SrGeO3 (P-1): theory against experiment

Volume: calculated: DFT-r2SCAN 15.07 Å³/atom; DFT-HSE06 15.2 Å³/atom | experiment: 15.06 Å³/atom (diffraction)
Density: calculated: DFT-HSE06 4.55 g/cm³; DFT-r2SCAN 4.59 g/cm³ | experiment: 4.47 g/cm³ (triclinic, direct density measurement)